Calculated properties

Compound; Symmetry; Case; Theory; Result; observed
trigonal Sn2V2SSe7; P3m1; keeping the Ti2V2SSe7 lattice; rev-vdW-DF2; magnetic moment per atom 0.11 μ_B/atom; -
zinc-blende SrO; F-43m; -; B3PW91; "calculated Eg (direct) 5.072 eV; arithmetic mean of the Voigt and Reuss shear moduli 16.32 GPa; E_Hill 45.09 GPa; energy difference ΔE vs. the rock salt (B1) structure 163.5 meV/atom; transverse wave speed cT in a polycrystalline solid 2.043 km s⁻¹; θD from elastic constants 245.1 K"; "SrO (Fm-3m): shear modulus 58.7 GPa; SrO (NaCl type, Fm-3m): smallest direct gap 5.79 eV (single crystal, 2 K, direct gap at X point); SrO (cubic, Fm-3m): Young's modulus 143 GPa (293 K, polycrystal average from single-crystal data); SrO (rock salt, Fm-3m): transverse speed of sound 3.43 km/s (single crystal, 300 K, Hill average from single-crystal constants, ultrasonic pulse), Debye temperature 438.1 K (298 K, from elastic constants, Hill average of single-crystal elastic constants, ultrasonic pulse)"